First-principles data

compound & space group & case & method & remark & volume per atom [Å³ per atom] & experiment \\
\hline
rhombohedral BaCu₂Ga & R3̄m & - & PET-OMAD-S (machine-learned potential) & - & 21.9 & - \\
tetragonal Zn₂HgS₂Te & I4̄m2 & at 6 gigapascals & Stillinger-Weber (force field) & - & 22.9 & - \\
tetragonal ScMnPt₂ & P4/mmm & - & MACE-MPA-0 (machine-learned potential) & - & 16.0 & - \\
hexagonal NbS & P6̄m2 & - & BEEF-vdW & - & 15.7 & volume 15.55 Å³/atom (diffraction) \\
cubic SiN₂ & Pa3̄ & biaxially strained by +2.4% in the (001) plane & HSE06 & - & 7.5 & - \\
monoclinic In₈Al₂P₈BiSb & Pm & biaxially strained by -2% in the (010) plane & PET-OMat-S (machine-learned potential) & - & 26.7 & - \\
TaWS2Te2 & P3m1 & -1.2% biaxial strain in the (0001) plane & r²SCAN+D3(BJ) & - & 21.6 & - \\
monoclinic Hf₂SnSSe₅ & Cm & - & rev-vdW-DF2 & - & 25.2 & - \\
AgReO4 & I41cd & - & PBEsol & - & 16.7 & AgReO4 (I41/a): volume 14.18 Å³/atom (297 K, diffraction) \\
monoclinic Ga₄P₃F₃ & Cm & - & PBEsol & - & 17.0 & - \\
Mn3WO6 & R-3 & -1.5% uniaxial strain along [11-20] & rSCAN & not the ground state & 11.7 & unstrained Mn3WO6 (R-3): volume 11.96 Å³/atom (diffraction) \\
Ca3Mg & Cmcm & -0.75% uniaxial strain along [001] & PBEsol & - & 36.3 & - \\
Mo2WRu4Co & C2/m & at 2.5 GPa & PBEsol & - & 13.6 & - \\
rhombohedral ZnCd₃TeSe₃ & R3m & - & HSE06 & - & 28.9 & - \\
ScPdCu3Ni & R3m & - & r2SCAN & - & 13.2 & - \\
cubic Fe₅Al₃ & Im3̄m & - & PET-OMat-S (machine-learned potential) & - & 11.6 & - \\
BiSe2 & C2/m & -2.4% uniaxial strain along [010] & r²SCAN+D3(BJ) & - & 27.5 & - \\
PtBr3 & P321 & - & PET-OMAD-S (machine-learned potential) & - & 26.7 & PtBr3 (R-3): volume 27.06 Å³/atom (diffraction) \\
ZrPtNi3Pd & R3m & - & r2SCAN & - & 13.6 & - \\
La2YO2 & I4/mmm & - & PET-MAD-S 1.6 (machine-learned potential) & - & 28.2 & - \\
Pd5Cu & P4/mmm & - & PBEsol & - & 14.0 & - \\
orthorhombic In₄AlP₄Sb & Imm2 & - & GFN1-xTB (tight binding) & - & 26.4 & - \\
orthorhombic Ca₃GeO & Imma & ε_[100] = -1%, uniaxial & PET-OMat-S+D3(BJ) (machine-learned potential) & - & 20.3 & unstrained Ca3GeO (Pm-3m): volume 21.14 Å³/atom (diffraction) \\
orthorhombic Sr₄Ga₃Ge & Pmm2 & - & SevenNet-0 (machine-learned potential) & - & 30.9 & - \\